| crystal | space group | case | method | result | expt. |
|---|---|---|---|---|---|
| RbAg$_{2}$I$_{3}$ | Pmn2$_{1}$ | - | r²SCAN+rVV10 | density 4.85 g/cm³; energy above competing phases 63 meV/atom; cohesive energy 2.62 eV/atom | - |
| La$_{4}$BiSe$_{3}$ | Pm$\bar{3}$m | - | r²SCAN+rVV10 | shear modulus 35 GPa; Young's modulus 90 GPa | - |
| ordered Hf$_{0.5}$Zr$_{0.5}$Ga$_{3}$ | I4mm | spin-orbit: if heavy | Ziman's formula (on r²SCAN's electron-phonon coupling, with PBEsol's spin-orbit correction) | rise of the phonon-limited resistivity with temperature at 300 K in r2SCAN, with any correction for spin-orbit coupling 0.358 % per K | - |
| rock salt zinc(II) oxide | - | - | Boltzmann equation in r²SCAN | ratio of the best direction's lattice thermal conductivity to the worst's at 300 K by the Boltzmann equation in r2SCAN 1.00; lattice thermal conductivity in its worst direction at 300 K by the Boltzmann equation in r2SCAN 10.27 W/(m K); mean width of the phonons, as a share of their frequency, in r2SCAN at 300 K 6.2 %; mean lattice thermal conductivity at 300 K by the Boltzmann equation in r2SCAN 10.27 W/(m K) | ZnO (wurtzite, P63mc): thermal conductivity 0.54 W/(cm K) (approximate value) |
| NaCa$_{3}$Bi$_{2}$N$_{4}$ | Pmmm | - | r2SCAN | density 4.29 g/cm³; energy above competing phases 124 meV/atom; cohesive energy 3.67 eV/atom; states at Fermi level 0.31 per eV per atom | - |
| Lu2ZrS5 | Pnma | - | HSE06 | calculated band gap 2.16 eV | - |
| Sn$_{5}$PoTe$_{4}$ | I4/m | - | HSE06 | calculated band gap 0.08 eV | - |
| Ge3SiS8 | P-4m2 | - | HSE06 | calculated band gap 2.43 eV | - |
| (1 0 2) La$_{3}$Ag surface | P4/mmm | - | r2SCAN | surface energy 0.69 J/m2 | - |
| Ta$_{3}$O$_{5}$F$_{4}$ | P2$_{1}$ | - | r2SCAN | spin polarisation of the current, negative for the minority spin 0.00 %; lowest plasma frequency of any direction 2.53 eV; highest plasma frequency of any direction 2.95 eV; resistivity times mean free path 25.4 10⁻¹⁶ Ω m²; resistivity times mean free path, along the best axis 23.5 10⁻¹⁶ Ω m²; resistivity times mean free path, along the worst axis 28.0 10⁻¹⁶ Ω m² | - |
| germanium monoselenide (GeSe) | P2$_{1}$/m | - | HSE06 | calculated band gap 0.51 eV | GeSe (Pnma): band gap 1.08 eV (powder, optical reflectance) |
| GaGe$_{4}$As | P3m1 | - | r²SCAN+rVV10 | volume 22.6 Å³/atom | - |
| Zr$_{2}$RhIr$_{3}$Zn$_{2}$ | Pn$\bar{3}$m | - | r2SCAN | magnetic moment 0.00 μB/atom | - |
| C$_{2}$H$_{6}$B$_{2}$F$_{2}$ | P$\bar{1}$ | - | r²SCAN+D4 | density 1.29 g/cm³; energy above competing phases 131 meV/atom | - |
| LuBi3O6 | Ia-3 | - | r2SCAN | formation energy -1.83 eV/atom | - |
| Ti$_{5}$O$_{9}$ | P$\bar{1}$ | - | r²SCANh | volume 10.5 Å³/atom | volume 10.61 Å³/atom (diffraction) |